| Formula | Space group | Case | experiment | Method | Remark | Volume per atom [A^3/atom] |
|---|---|---|---|---|---|---|
| cubic strontium titanium trioxide | - | - | volume = 11.91 Å³/atom (diffraction) | PET-MAD-S 1.6+D3(BJ) (machine-learned potential) | - | 11.8 |
| ZrHfCN | P4/mmm | - | - | r²SCAN | - | 12.3 |
| Co2GeSi | P2_1/m, #11 | - | - | MACE-MPA-0 (machine-learned potential) | - | 12.4 |
| HfCo2Ge | P4/mmm, #123 | - | - | GGA-PBEsol | - | 13.4 |
| matlockite-type BaFBr | P4/nmm, #129 | - | volume = 25.20 Å³/atom (diffraction) | GGA-PBEsol | - | 24.4 |
| TiGeSi | F222, #22 | - | - | GGA-PBE | - | 15.2 |
| PtPdTe2SeS | Pm | 1 + 1 superlattice | - | optB88-vdW | - | 23.0 |
| HfTiBC | Pmc2_1, #26 | 1/1 superlattice | - | GGA-PBE | - | 11.3 |
| Li2BiSbS4 | Pmma, #51 | 2/2 superlattice | - | MACE-MPA-0 (machine-learned potential) | - | 22.1 |
| CdHgZn2Te4 | P3m1, #156 | 2/2 superlattice | - | GGA-PBEsol | - | 31.1 |
| In2Al2As2BiSb | Pmm2, #25 | 1/1 superlattice | - | PET-OMAD-S (machine-learned potential) | - | 29.1 |
| SrLaPd4Ge4 | Pmmn | 2 + 2 superlattice | - | PET-OMat-S (machine-learned potential) | - | 20.1 |
| VNbN2 | P-6m2, #187 | - | - | DFT-LDA | - | 9.4 |
| AlInN2 | R-3m | - | - | GGA-PBE | - | 10.7 |
| Hf2Zr2CN3 | Cm, #8 | 4/4 superlattice | - | GGA-PBE | - | 12.2 |
| Pb2CSn | P3m1, #156 | - | - | PET-OMAD-S (machine-learned potential) | - | 25.0 |
| LiCuSb | P6_3mc, #186 | - | - | SevenNet-0 (machine-learned potential) | doubtful: it relaxed to a cell whose proportions differ from the given one's by over 8% | 18.4 |
| CsKSn2P2 | P3m1, #156 | 1/1 superlattice | - | PET-OMAD-S (machine-learned potential) | - | 30.6 |
| Ga2NP | Pmn2_1, #31 | - | - | GGA-PBEsol | - | 15.3 |
| zinc-blende SiGe | - | 1/1 superlattice | - | GFN1-xTB (tight binding) | - | 23.1 |
| wurtzite gallium monoarsenide | P6_3mc, #186 | - | GaAs (F-43m): volume = 22.59 Å³/atom (diffraction) | MACE-MPA-0+D3(BJ) (machine-learned potential) | - | 22.9 |
| zirconium disulphide | P-3m1, #164 | - | - | PBE+D3(BJ) | - | 21.8 |
| BaSrMg4Bi4 | P-3m1, #164 | 2/2 superlattice | - | MACE-MPA-0 (machine-learned potential) | - | 33.6 |
| Al2Ga2PAs2Sb | Cm, #8 | 2/2 superlattice | - | r²SCAN | - | 23.8 |
| In2Ga2P2BiSb | P3m1 | 1 + 1 superlattice | - | DFT-LDA | - | 26.9 |
| rhodium monogermanide | Pnma, #62 | - | volume = 15.01 Å³/atom (diffraction) | SevenNet-0 (machine-learned potential) | - | 15.4 |
| Zr2CN | P-3m1 | 1 + 1 superlattice | - | PW91 | - | 12.5 |
| rock-salt calcium monoselenide | Fm-3m, #225 | - | - | GGA-PBEsol | - | 25.4 |
| lead(II) zirconate | P4mm, #99 | - | PbZrO3 (Pbam): volume = 14.27 Å³/atom (100 K, diffraction) | SevenNet-l3i5+D3(BJ) (machine-learned potential) | - | 14.9 |
| AlVO4 | P63mc | - | - | optB88-vdW | - | 21.7 |
| Zn2TeSe | P3m1, #156 | - | - | r²SCAN | - | 25.6 |
| CoPd | R-3m, #166 | 1/1 superlattice | - | MEAM (force field) | - | 13.2 |